Calculated properties

ScNbGe (P4/nmm); r²SCAN; heat of formation: -0.72 eV/atom
Mg2Cd3TeS4 (Cmc21), temperature: 300, grain: 20; r²SCAN; lattice contribution to the c-axis thermal conductivity at 300 K from Boltzmann transport theory at the r2SCAN level: 4.13 W m⁻¹ K⁻¹
alpha-aluminum fluoride (R-3c), start: r²SCAN; G0W0 from r2SCAN; min. E<sub>g</sub>^dir (G0W0, r2SCAN start): 13.74 eV; energy of the minimum direct gap above E<sub>g</sub> in r²SCAN-based G₀W₀: 0.00 eV; vs observed: band gap 11.0 eV (approximate value)
Fe<sub>4</sub>AlGe (F-43m), double counting: fixed, bands: r2scan, kelvin: 600, wavelength: 5000; r2SCAN+DMFT at 600 K with a fixed double counting, paramagnetic, from the conductivity under 0.5 eV; plasma energy from the DMFT conductivity integrated up to 0.5 eV: 4.42 eV
Ba<sub>2</sub>CoO<sub>4</sub> (Pnma); r²SCAN; V/N: 16.8 Å^3/atom; vs observed: volume 16.52 Å³/atom (diffraction)
Ca<sub>3</sub>CdS<sub>4</sub> (P-43m); HSE; calculated E<sub>gap</sub>: 3.63 eV
Ti<sub>3</sub>C<sub>2</sub>P(0001) slab (P6<sub>3</sub>/mmc); r²SCAN; vacuum work function: 4.96 eV
Ba<sub>5</sub>O(AsO<sub>4</sub>)<sub>3</sub> (P6<sub>3</sub>/m); HSE; calculated minimum vertical gap between the valence and conduction bands: 3.38 eV
YNi<sub>2</sub>Ge<sub>2</sub> (I4/mmm); r²SCAN; total magnetic moment per atom: 0.00 Bohr magnetons per atom
TiNb<sub>2</sub>O<sub>6</sub> (P4<sub>2</sub>nm); r²SCAN; density: 5.36 g/cm³; decomposition energy ΔE<sub>d</sub> (compound minus competing phases): 27 meV atom⁻¹; cohesive energy of the solid: 6.77 eV/atom; density of states at the Fermi level: 0.13 per eV per atom
WSi (P2<sub>1</sub>3), spin-orbit: if heavy; Eliashberg theory (on r2SCAN's linear response, with PBEsol's spin-orbit correction); isotropic Eliashberg T<sub>c</sub>: 9.2 K; T<sub>c</sub> (anisotropic Eliashberg, r2SCAN, any SOC correction included): 9.1 K; dimensionless e-ph coupling constant: 1.01; r2SCAN logarithmically averaged phonon energy ħω_log, with the spin-orbit coupling correction if any: 13.6 meV; Sommerfeld coefficient γ (r2SCAN, SOC-corrected where applicable): 5.01 mJ/(mol K²); clean-limit λ<sub>L</sub> (r2SCAN, SOC-corrected where applicable): 75 nm
W<sub>7</sub>Cr (R-3m); the bands' velocities (r2SCAN, with PBEsol's spin-orbit correction); plasma frequency (r2SCAN, with any SOC correction): 5.83 eV
MgCdO<sub>2</sub> (Pna2<sub>1</sub>), temperature: 300; Boltzmann equation in r2SCAN; directionally averaged lattice thermal conductivity κ<sub>L</sub> at 300 K from the r2SCAN phonon BTE: 10.97 W m⁻¹ K⁻¹; lowest directional κ<sub>L</sub> at 300 K (r2SCAN, phonon BTE): 10.24 W m⁻¹ K⁻¹; lattice thermal conductivity anisotropy ratio κ<sub>max</sub>/κ<sub>min</sub> at 300 K (BTE, r2SCAN): 1.21; average phonon broadening relative to mode frequency at 300 K from the BTE with the r2SCAN functional: 1.01 %; wave-like tunneling fraction of the lattice thermal conductivity at 300 K from the Boltzmann transport equation with r2SCAN: 1.56 %
CuHg2InS4 (I-42m), (001) surface; r²SCAN; VBM depth below vacuum: 5.08 eV
praseodymium arsenate (I4<sub>1</sub>/amd); r²SCAN; density: 5.30 g/cm³; decomposition energy ΔE<sub>d</sub> (compound minus competing phases): 6 meV atom⁻¹
Ir2InB2 (I4/mmm), (101) surface; r²SCAN; vacuum work function: 4.74 eV